Simulation summary

We ran PBE on Cd3ZnSSe3 [Pm] and found that its volume is 27.0 Å³/atom.

We ran GFN1-xTB (tight binding) on SnGe2Si5 [P3m1] (+1.6% biaxial strain in the (0001) plane) and found that its volume is 24.1 Å³/atom.

When 4H-GaSe (+2.4% biaxial strain in the (0001) plane) is calculated with CHGNet 0.3.0+D3(BJ) (machine-learned potential), the volume is 24.4 Å³/atom. In the lab, unstrained GaSe (P63mc) shows a volume of 24.41 Å³/atom (diffraction).

We ran PBE on Sn2Si3C2Ge3 [R3m] (+1.2% biaxial strain in the (0001) plane) and found that its volume is 20.4 Å³/atom.